Calculated properties

Crystal  Symmetry  Case  Method  Result  experiment
GaAuSbCl  R3m  at 1.5 GPa  DFT (PBE)  a-axis lattice constant 4.083 angstrom; lattice parameter c 20.48 angstrom; theoretical density 7.142 g/cm³; average nearest-neighbor distance 2.749 angstrom  -
Ca₂Ge  P6₃/mmc  at 4 GPa  DFT (PBEsol)  a-axis lattice constant 4.964 angstrom; lattice parameter c 6.645 angstrom; theoretical density 3.578 g/cm³; average nearest-neighbor distance 3.015 angstrom; d_min(Ca–first shell) 2.866 angstrom; longest Ca bond length in the first coordination shell 3.322 angstrom  -
CrB-type HfAl  Cmcm  at 10 GPa  DFT (r2SCAN)  a-axis lattice constant 3.153 angstrom; lattice constant b 10.58 angstrom; lattice parameter c 4.183 angstrom; theoretical density 9.776 g/cm³; average nearest-neighbor distance 2.679 angstrom; d_min(Hf–first shell) 2.799 angstrom  HfAl (Cmcm): a = 3.253, b = 10.822, c = 4.28 Å (on the paper's own axes); HfAl (Cmcm) at ambient pressure: density 9.042 g/cm³ (X-ray)
Pt5Al3  Pbam  +1.2% biaxial strain in the (001) plane  DFT (PBEsol)  a-axis lattice constant 5.475 angstrom; lattice constant b 10.89 angstrom; lattice parameter c 3.900 angstrom; theoretical density 15.09 g/cm³; average nearest-neighbor distance 2.583 angstrom; d_min(Pt–first shell) 2.554 angstrom  Pt5Al3 (Ge3Rh5 type, Pbam): a = 5.417, b = 10.704, c = 3.956 Å (powder XRD with LaB6 standard, on the paper's own axes); unstrained Pt5Al3 (Pbam): density 15.342 g/cm³ (X-ray)
ScInO₃  C2/m  -  DFT (PBEsol)  a-axis lattice constant 11.96 angstrom; lattice constant b 3.212 angstrom; lattice parameter c 6.825 angstrom; theoretical density 5.477 g/cm³; average nearest-neighbor distance 2.050 angstrom; conventional-cell β 106.0 deg  -
CrTiHfN3  P3m1  +1.2% uniaxial strain along [0001]  DFT (PBEsol)  a-axis lattice constant 3.055 angstrom; lattice parameter c 7.235 angstrom; theoretical density 9.097 g/cm³; average nearest-neighbor distance 2.112 angstrom; d_min(Cr–first shell) 2.052 angstrom; longest Cr bond length in the first coordination shell 2.104 angstrom  -
Y₂GeSiO₇  Pm  +1% biaxial strain in the (001) plane  DFT (PBE)  a-axis lattice constant 5.261 angstrom; lattice constant b 8.239 angstrom; lattice parameter c 7.464 angstrom; theoretical density 4.258 g/cm³; average nearest-neighbor distance 1.786 angstrom; d_min(Y–first shell) 2.202 angstrom  -
GeSi₂  P3m1  -  DFT (PBE)  a-axis lattice constant 3.919 angstrom; lattice parameter c 19.42 angstrom; theoretical density 3.312 g/cm³; average nearest-neighbor distance 2.399 angstrom  -
CrTi₃Na₂O₉  C2/m  -  PBE+U  a-axis lattice constant 17.46 angstrom; lattice constant b 3.727 angstrom; lattice parameter c 12.18 angstrom; conventional-cell β 107.0 deg  -
ZnPbS₂  I4/mcm  -  DFT (PBE)  a-axis lattice constant 7.243 angstrom; lattice parameter c 6.555 angstrom; theoretical density 6.504 g/cm³; average nearest-neighbor distance 2.589 angstrom  -
fcc Au  -  -  DFT (r2SCAN)  a-axis lattice constant 4.127 angstrom; theoretical density 18.62 g/cm³; average nearest-neighbor distance 2.918 angstrom  a = 4.08 Å (fcc), density 19.3 g/cm³ (pure)
Ga₄V₂O₉  Pbam  -  PBE+U  a-axis lattice constant 7.952 angstrom; lattice constant b 8.116 angstrom; lattice parameter c 6.107 angstrom  -
Nb₂Ta₂C₃Si  R3m  -  DFT (LDA)  a-axis lattice constant 3.105 angstrom; lattice parameter c 35.38 angstrom; theoretical density 10.32 g/cm³; average nearest-neighbor distance 2.244 angstrom  -
IrCoMo₆  Pm-3  -  DFT (PBE)  a-axis lattice constant 4.944 angstrom; theoretical density 11.36 g/cm³; average nearest-neighbor distance 2.517 angstrom; d_min(Ir–first shell) 2.772 angstrom; longest Ir bond length in the first coordination shell 2.772 angstrom  -
HfZr3C4  P4/mmm  -  DFT (PBEsol)  a-axis lattice constant 3.291 angstrom; lattice parameter c 9.311 angstrom; theoretical density 8.235 g/cm³; average nearest-neighbor distance 2.317 angstrom; d_min(C–first shell) 2.309 angstrom; longest C bond length in the first coordination shell 2.346 angstrom  -
ordered Hf₀.₇₅Zr₀.₂₅O₂  P-42m  +2.4% biaxial strain in the (001) plane  DFT (PBE)  a-axis lattice constant 5.224 angstrom; lattice parameter c 5.205 angstrom; theoretical density 8.822 g/cm³; average nearest-neighbor distance 2.098 angstrom; d_min(Zr–first shell) 2.102 angstrom; longest Zr bond length in the first coordination shell 2.102 angstrom  -
AgAuPd₂  C2/m  at 5 GPa  DFT (PBE)  a-axis lattice constant 9.364 angstrom; lattice constant b 2.822 angstrom; lattice parameter c 4.908 angstrom; theoretical density 13.46 g/cm³; average nearest-neighbor distance 2.819 angstrom; d_min(Pd–first shell) 2.818 angstrom  -
zinc-blende ZnO  -  -  DFT (PBEsol)  a-axis lattice constant 4.559 angstrom; theoretical density 5.706 g/cm³; average nearest-neighbor distance 1.974 angstrom; d_min(Zn–first shell) 1.974 angstrom; longest Zn bond length in the first coordination shell 1.974 angstrom  a = 4.47 Å (zinc-blende); ZnO (zincite, P63mc): density 5.6 g/cm³
AlNiMo₂  Fm-3m  at 6 GPa  DFT (PBEsol)  a-axis lattice constant 6.003 angstrom; theoretical density 8.523 g/cm³; average nearest-neighbor distance 2.599 angstrom; average Mo-site bond length (8 nearest neighbors) 2.599 angstrom  -
TiMgO₃  I4/mcm  -  DFT (PBE)  a-axis lattice constant 5.313 angstrom; lattice parameter c 7.534 angstrom; theoretical density 3.753 g/cm³; average nearest-neighbor distance 1.998 angstrom; minimum nearest-neighbour distance for Ti 1.884 angstrom  TiMgO3 (rhombohedral, R-3): density 3.84 g/cm³
Cr₂FeCdO₆  Pmc2₁  -  PBE+U  a-axis lattice constant 7.623 angstrom; lattice constant b 5.203 angstrom; lattice parameter c 5.328 angstrom  -
CuO  P4₂/mmc  +2.4% biaxial strain in the (001) plane  DFT (PBEsol)  a-axis lattice constant 2.967 angstrom; lattice parameter c 5.011 angstrom; theoretical density 5.989 g/cm³; average nearest-neighbor distance 1.942 angstrom; d_min(Cu–first shell) 1.942 angstrom; longest Cu bond length in the first coordination shell 1.942 angstrom  unstrained CuO (tenorite, C2/c): density 6.508 g/cm³ (299 K)
VHfSSe3  P3m1  +1% uniaxial strain along [11-20]  PBE+D3(BJ)  a-axis lattice constant 3.528 angstrom; lattice parameter c 11.69 angstrom; theoretical density 6.533 g/cm³; average nearest-neighbor distance 2.533 angstrom; d_min(Hf–first shell) 2.509 angstrom; longest Hf bond length in the first coordination shell 2.648 angstrom  -
Cr₂CaB₂O₇  R-3c  -  PBE+U  a-axis lattice constant 4.914 angstrom; lattice parameter c 51.29 angstrom  -